Computed values

We ran GGA-PBEsol on monoclinic Ba2Ca2SiGeS8 in Pm and found that its volume per atom is 24 Å³/atom. We ran HSE12s+SOC on tetragonal HfMo2CN2 in I4mm and found that its volume per atom is 11 Å³/atom. We ran GGA-PBEsol on monoclinic NaAuC2 in C2/m and found that its volume per atom is 18 Å³/atom. When MoSi2-type Ti2Pd in I4/mmm (+0.75% biaxial strain in the (110) plane) is calculated with vdW-DF3-opt2, the volume per atom is 16 Å³/atom. When unstrained Ti2Pd (I4/mmm) is measured, the volume is 16.00 Å³/atom (diffraction). When rhombohedral Ga2Sc2AlN5 in R3m is calculated with HSE, the volume per atom is 10 Å³/atom. We ran optB86b-vdW on orthorhombic Si2CGe in Pmm2 ([010] axis strained uniaxially by -2.25%) and found that its volume per atom is 15 Å³/atom. When cubic HfRuIrAl in F-43m is calculated with rev-vdW-DF2, the volume per atom is 15 Å³/atom. We ran SOGGA on tetragonal Zr3Zn2In in P4/mmm and found that its volume per atom is 19 Å³/atom. When MnS2 in Pa-3 is calculated with GGA-PBEsol, the volume per atom is 13 Å³/atom. We ran r2SCAN+rVV10 on trigonal In2ZrF6 in P-3m1 and found that its volume per atom is 18 Å³/atom. We ran GGA-PBEsol on 3R-copper indium oxide and found that its volume per atom is 14 Å³/atom. As measured, CuInO2 (R-3m) has a volume of 13.60 Å³/atom (diffraction). When CaIn2PbCl6 in R3 is calculated with r²SCAN, the volume per atom is 32 Å³/atom.